Computed values

LAK gives N2 Se1 Zr2 in P-3m1 a calculated min. direct gap of 2.063 eV. rSCAN gives Ga1 Nb1 in Cmcm (-0.5% biaxial strain in the (010) plane) an average vF of 4.622 10⁵ m/s. PBEsol+U gives barium zinc oxysulfide in P6_3mc (remark: without LO-TO splitting) a top zone-centre optical mode of 592 1/cm. DFT-r2SCAN predicts that Ge1 Ni1 Zr4 in I422 has an electron-phonon resistivity at 300 K of 99.5 μΩ cm. In the lab, BaSb2O6 (P-31m) shows a volume of 15.59 Å³/atom (294 K, diffraction). DFT-r2SCAN predicts that barium antimonate in P4/mmm has a volume per atom of 14.0 Å³/atom. PET-OMAD-S (machine-learned potential) gives Cs1 I3 Rb2 in P-3m1 a bulk modulus B0 of 10 GPa. r2SCAN+D4 predicts that MgCd3S3Se in P3m1 has a one-third of the trace of the high-frequency dielectric tensor of 5.139 and an isotropically averaged refractive index n(λ → ∞) of 2.267. DFT-PBEsol predicts that Cs2PbCl2At2 in I4/mmm (at 3 GPa) (remark: without LO-TO splitting) has a top zone-centre optical mode of 203 1/cm. DFT-HSE06 predicts that SrAu2Ga in R-3m (remark: without LO-TO splitting) has a top zone-centre optical mode of 165 1/cm. In experiments on C3H12GaN (R3m), a = 9.297, c = 6.665 Å (150 K, diffraction). HSE06+D3 predicts that C3H12GaN in R3m has an a-axis lattice constant of 9.087 Å, a length of lattice vector c of 6.628 Å, a calculated density of 1.386 g cm⁻³ and an average distance from each atom to its closest neighbor of 1.225 Å. DFT-r2SCAN predicts that Ag6 Ba1 Mg4 Sr1 in P6/mmm has a volume per atom of 23.4 Å³/atom. In experiments on GaSb (F-43m) at ambient pressure, the band gap is 0.67 eV. DFT (LDA) gives gallium antimonide (at 1.5 GPa) a calculated band gap Eg of 0.27 eV.